Calculated properties

Experiment gives Ba2YCu4O8 (Cmmm) a bulk modulus of 108.4 GPa (powder, synchrotron X-ray diffraction in helium at room temperature). We ran DFT-r2SCAN on Ba2YCu4O8 [Cmmm] and found that its K0 is 118 GPa.